DFT (PBEsol) predicts that Lu₄O₁₂RhSc₂ [P1] has a volume of 12.0 Å³/atom.

DFT (PBEsol) gives MgSe₂Zn [I4̄2d] a volume of 24.2 Å³/atom.

DFT (PBEsol) gives L12 FePt₃ (at a pressure of 2.5 GPa) (remark: not the ground state) a volume of 14.3 Å³/atom. When FePt3 (Pm-3m) at ambient pressure is measured, the volume is 14.42 Å³/atom (diffraction).

GAM predicts that AlIr₂Ti [Fm3̄m] has a volume of 14.3 Å³/atom.

DFT (PBEsol) gives η-Mn₃N₂ (nonmagnetic calculation) a volume of 8.4 Å³/atom.

MS-PBEl predicts that MoN₄Zr₄ [I4/m] (-1.5% isotropic strain within the (001) plane) has a volume of 12.4 Å³/atom.

r2SCAN meta-GGA gives Cd₄Hg₂S₃Se₃ [P3m1] (at a pressure of 1 GPa) a volume of 26.9 Å³/atom.

PET-OMat-S+D3(BJ) (machine-learned potential) gives Bi₃SbSeTe₅ [R3m] (+1% isotropic strain within the (0001) plane) a volume of 32.7 Å³/atom.

rev-vdW-DF2 predicts that HfS₅TeZr₂ [P1] (ordered P1 structure with 67% unlike-atom pairs) has a volume of 24.1 Å³/atom.

EAM (force field) predicts that Cu₅NiPd₃ [Imm2] has a volume of 12.9 Å³/atom.

SevenNet-l3i5 (machine-learned potential) gives CrPd₃Rh₅ [Imm2] a volume of 14.5 Å³/atom.

r2SCAN+D3(BJ) predicts that H₃Se₂ [P1] (at a pressure of 4 GPa) has a volume of 13.4 Å³/atom.

DFT (PBEsol) predicts that In3Ga2AsSb4 [R3m] (-0.5% biaxial strain in the (0001) plane) has a volume of 30.7 Å³/atom.

GFN1-xTB (tight binding) gives S₃SeW₂ [R3m] (remark: doubtful: it relaxed to a cell whose proportions differ from the given one's by over 8%) a volume of 17.3 Å³/atom.

DFT (PBEsol) gives As₂Ni₈P [C2/m] (+1.6% isotropic strain within the (001) plane) a volume of 11.4 Å³/atom.

r2SCAN meta-GGA predicts that Pt₂PuSi₂ [P4/nmm] (remark: not the ground state) has a volume of 17.5 Å³/atom.